First-principles data

Cs2RbAs in P63/mmc; r2SCAN+rVV10; volume: 45 A^3/atom
Ba2MnO2(BO3) in Ima2; r2SCAN+U+rVV10; computed band gap: 0.0 eV
RbZr2S4 in P21/m, no spin; r2SCAN+rVV10; ΔHf: -1.9 eV/atom
wurtzstannite Cu2ZnSiSe4; r2SCAN; net magnetization: 0.0 μB/atom
LiAgMnS2 in Fdd2; a study of an altermagnet's splitting in HSE06 (with r2SCAN's k-mesh correction) (remark: from a coarse k-mesh); HSE06-calculated average altermagnetic (AM) splitting of opposite-spin bands: 0.055 eV
Tl2PtO2 in Ibam; r2SCAN+rVV10; ΔHf: -0.5 eV/atom
Chevrel-phase LaMo6S8; PBE; volume: 19 A^3/atom
Mn3TeS2 in Cmcm; a study of an altermagnet's splitting in HSE06 (with r2SCAN's k-mesh correction) (remark: from a coarse k-mesh); HSE06-calculated average altermagnetic (AM) splitting of opposite-spin bands: 0.253 eV
Pb2MnI6 in R-3m; r2SCAN+rVV10; ρ_calc: 5.82 g/cm3; energy relative to the most stable decomposition products: 24 meV atom⁻¹; cohesion energy: 2.78 eV/atom
SmSI in R-3m; rev-vdW-DF2; ΔHf: -1.9 eV/atom
CaNi2O4 in Imma; r2SCAN+U; maximum magnetic moment on an individual atom: 1.69 Bohr magnetons; saturation magnetisation μ_0M_s: 0.00 T; energy of the lowest non-ferromagnetic order relative to the ferromagnetic state: -1 meV per magnetic atom
Cs2MoO(P2O7) in Pba2; r2SCAN+U (remark: the magnetic order is undecided); net magnetization: 0.2 μB/atom
K17Pb2 in C2/m; r2SCAN; maximum magnetic moment on an individual atom: 0.14 Bohr magnetons; saturation magnetisation μ_0M_s: 0.00 T; Fermi-level spin polarization magnitude: 7 %
α-quartz BeF2 in P3121; r2SCAN; ρ_calc: 2.40 g/cm3; energy relative to the most stable decomposition products: -2039 meV atom⁻¹; cohesion energy: 5.36 eV/atom; vs experimental value: BeF2 (amorphous, vitreous): density = 2 g/cm³; BeF2 (phase not stated): cohesive energy = 5.13 eV per atom (heats of formation)
NaYbO2 in R-3m; r2SCAN (remark: the magnetic order is undecided); maximum magnetic moment on an individual atom: 0.91 Bohr magnetons; saturation magnetisation μ_0M_s: 0.22 T; energy of the lowest non-ferromagnetic order relative to the ferromagnetic state: 0.0 meV per magnetic atom; vs experimental value: saturation moment per atom = 0.34 μB (powder, in a saturating field, 0.47 K, high-field magnetization)
YHS in P63/mmc; HSEsol; computed band gap: 2.7 eV